{"formula": "Be2Si2As3P", "sg": "C2", "xc": "DFT-HSE06", "Voigt–Reuss–Hill shear modulus [GPa]": 67.38, "isotropic Young's modulus in the Voigt–Reuss–Hill (VRH) scheme [GPa]": 161.4, "mixing energy relative to BeSiP2 and BeSiAs2 in the I-42d structure [meV/atom]": 4.215, "Poisson's ratio νH in the Hill approximation": 0.198, "polycrystalline longitudinal sound velocity [km s⁻¹]": 6.904, "vt (polycrystal) [km s⁻¹]": 4.238}
{"formula": "HfZr3Ni4Ge4", "sg": "Pm", "xc": "DFT-r2SCAN", "average distance from Hf to its 16 nearest neighbors [angstrom]": 3.036, "average distance from Zr to its 16 nearest neighbors [angstrom]": 3.046}
{"formula": "RbNiBr3", "sg": "P63/mmc", "case": "(10-10) slab, 18.8 Å slab", "xc": "DFT-PBEsol", "remark": "not the ground state", "max. atomic spin moment ms [Bohr magnetons]": 1.370}
{"formula": "vacancy-ordered double perovskite Cs2TeI6", "xc": "DFT-r2SCAN", "calculated widest DOS gap near the Fermi level EF [eV]": 1.599, "calculated HOMO-LUMO energy gap ΔEHL [eV]": 1.599, "observed": "optical gap = 1.59 eV (UV-vis reflectance)"}
{"formula": "Ag5Cu3", "sg": "Cm", "case": "neutral Ag vacancy defect (Vac_Ag) (site 2 of 4), 32-atom simulation cell", "xc": "DFT-r2SCAN", "mean radial displacement of the defect's first coordination shell (positive outward) [angstrom]": -0.096, "displacement d_max of the most displaced host atom [angstrom]": 0.214}
{"formula": "Hf2PdNi3Al2", "sg": "P3m1", "xc": "PET-OMat-S (machine-learned potential)", "second-order elastic constant C44 [GPa]": 55.73, "Poisson's ratio νH in the Hill approximation": 0.323, "polycrystalline longitudinal sound velocity [km s⁻¹]": 4.914, "vt (polycrystal) [km s⁻¹]": 2.512, "Debye temperature from elastic constants [K]": 339.0}
{"formula": "CaMgGe", "sg": "Pnma", "case": "As substituting for Ge, 1 in 8", "xc": "DFT-r2SCAN", "lattice constant a [angstrom]": 7.431, "lattice constant b [angstrom]": 4.424, "unit-cell edge length c [angstrom]": 8.430, "average distance from the dopant site to its 9 nearest neighbors [angstrom]": 3.030, "ΔV_atom/V_atom [%]": -0.092}
{"formula": "HfSnPtS6", "sg": "Cm", "xc": "DFT (LDA)", "remark": "doubtful: it includes the strain energy of another functional's geometry", "mixing energy relative to Sn2PtS6 and Hf2PtS6 in the C2/m structure [meV/atom]": 15.16}
{"formula": "HfCoIn5", "sg": "P4/mmm", "case": "Al replacing In (Al_In) (12-fold site), substitution level 1/20", "xc": "r2SCAN+rVV10+SOC", "substitution energy [eV]": -0.09}
{"formula": "TaNb2WS8", "sg": "P-6m2", "case": "neutral S vacancy (site 3 of 4), 48-atom cell, from the pure elements", "xc": "r2SCAN+SOC", "remark": "doubtful: it includes the strain energy of another functional's geometry", "energy of formation [eV]": 2.31}
{"formula": "ZnP2O4H4", "sg": "Pmma", "case": "F substituting for O (2-fold site), 1 in 16", "xc": "r2SCAN+rVV10", "substitution energy [eV]": 2.32}
{"formula": "TaNbCo3Al3", "sg": "P4mm", "case": "Au replacing Co (Au_Co) (next to 4 Al, 4 Co and 4 Ta), substitution level 1/12", "xc": "SOGGA", "density of states within about 0.4 eV of the Fermi energy [states/eV per atom]": 0.827, "spin polarization P close to the Fermi level [%]": -1.80, "cell spin magnetic moment [Bohr magnetons]": 5.959, "max. atomic spin moment ms [Bohr magnetons]": 0.793}
{"formula": "Sb2Se3", "sg": "P21/m", "case": "As replacing Se (As_Se) (site 3 of 3), substitution level 1/24", "xc": "SevenNet-l3i5 (machine-learned potential)", "remark": "doubtful: it relaxed to a cell whose proportions differ from the given one's by over 8%", "substitution energy [eV]": 0.85}
{"formula": "Sc8CS4", "sg": "R-3m", "case": "Zr substituting for Sc (4-fold site), 3.12% Zr", "xc": "DFT-HSE06", "density of states within about 0.4 eV of the Fermi energy [states/eV per atom]": 0.414}
{"formula": "K2HfH6", "sg": "P-62m", "case": "Na replacing K (Na_K), substitution level 1/12", "xc": "DD-r2SCANH", "calculated widest DOS gap near the Fermi level EF [eV]": 6.128, "calculated HOMO-LUMO energy gap ΔEHL [eV]": 6.128}
{"formula": "PtIn5", "sg": "I4/mcm", "case": "neutral In vacancy defect (Vac_In) (9-fold site), supercell of 24 atoms, under platinum-rich conditions", "xc": "optPBE-vdW", "remark": "doubtful: it includes the strain energy of another functional's geometry", "energy of formation [eV]": 0.00}
{"formula": "Ba2ScFeO6", "sg": "Fm-3m", "case": "neutral native O interstitial (O_i), 40-atom simulation cell", "xc": "DFT-HSE06", "remark": "not the ground state", "calculated widest DOS gap near the Fermi level EF [eV]": 1.637, "calculated HOMO-LUMO energy gap ΔEHL [eV]": 1.637, "cell spin magnetic moment [Bohr magnetons]": 12, "max. atomic spin moment ms [Bohr magnetons]": 2.748}
{"formula": "BaIn2Te4", "sg": "I422", "case": "(100) slab, 16.9 Å slab", "xc": "r2SCAN+D3(BJ)-ATM", "surface energy σ [J/m2]": 0.29}
{"formula": "Pt2Si", "sg": "P31m", "xc": "HSE12s", "density of states within about 0.4 eV of the Fermi energy [states/eV per atom]": 0.139}
{"formula": "Mg4Pb4Te3SSe4", "sg": "P1", "xc": "DFT-HSE06", "enthalpy of formation [eV atom⁻¹]": -0.84}
{"formula": "Cu3Sb", "sg": "Pm-3m", "xc": "DFT-r2SCAN", "cell volume per atom [Å³/atom]": 14.5}
{"formula": "MgZnHfO4", "sg": "Imma", "case": "neutral Zn antisite on the Mg site (Zn_Mg), 28-atom simulation cell", "xc": "DFT-PBEsol", "calculated widest DOS gap near the Fermi level EF [eV]": 2.693, "calculated HOMO-LUMO energy gap ΔEHL [eV]": 2.693}
{"formula": "Rh5Pt2", "sg": "I4/mmm", "case": "neutral Rh vacancy defect (Vac_Rh) (site 2 of 3), supercell of 35 atoms, under rhodium-rich conditions", "xc": "DFT-PBEsol", "energy of formation [eV]": 1.52}
{"formula": "TiNb3C2P2", "sg": "P3m1", "case": "S substituting for P (next to 3 Nb and 3 Ti), 1 in 8", "xc": "BEEF-vdW", "density of states within about 0.4 eV of the Fermi energy [states/eV per atom]": 0.321}